Benchmark for TbPtGa (Pnma)

Volume. Experiment gives 19.24 Å³/atom (diffraction). Calculations give 19.47 Å³/atom with r²SCAN.